First-principles data

Experiment gives MgO (Fm-3m) an ionisation energy of 6.7 eV (MIES). Calculations on the (11-20) facet of wurtzite magnesium oxide (9.9 Å thick) with r2SCAN+rVV10 yield an ionization energy of 5.9 eV.

With DFT (PBE), we obtain for the (0 0 1) facet of CoNi3Si4 [P21/m] (7.7 Å thick) a mean distance to the nearest neighbour of 2.285 Å, a distance between the film's outermost nuclei of 6.720 Å and a shortest distance between two atoms of 2.259 Å.

Calculations on a neutral Al vacancy (site 3 of 4) in kyanite (Al2SiO5) [P-1] (32-atom cell) with DFT-LDA yield a net spin moment of the cell of 2.999 μB.

Calculations on a neutral vacancy on the Ta sublattice (v_Ta) (site 3 of 3) in Ta3VO10 [Amm2] (28-atom simulation cell) with WC (remark: doubtful: the moment doesn't fit the electron count, so bands are partly filled on this k-mesh) yield a net spin moment of the cell of 3.901 μB and a largest spin moment on one atom of 0.670 μB.

In the lab, Zr0.5Ti0.5O2 (alloy, Pbcn) shows a band gap of 3.65 eV (diffuse reflectance at room temperature). Calculations on ordered Zr0.5Ti0.5O2 [C2/m] with DFT (PBEsol) yield a theoretical band gap of 2.7 eV.

Calculations on the (11-20) facet of ordered Mg0.5Zn0.5O [R3m] (6.5 Å thick) with DFT-LDA yield an electron affinity of 4.1 eV.

Measurements on MnTe (hexagonal NiAs type, P63/mmc) find an ordered moment of 4.8 μB (for Mn, neutron diffraction). Calculations on manganese telluride [P-3m1] with DFT-LDA yield a density of states within about 0.4 eV of the Fermi level of 0.356 states/eV per atom and a largest spin moment on one atom of 4.178 μB.

Calculations on the (100) surface of VReSi4 [C2/m] (7.7 Å film) with DFT (PBE) (remark: doubtful: it includes the strain energy of another functional's geometry) yield a surface energy of 2.4 J/m2.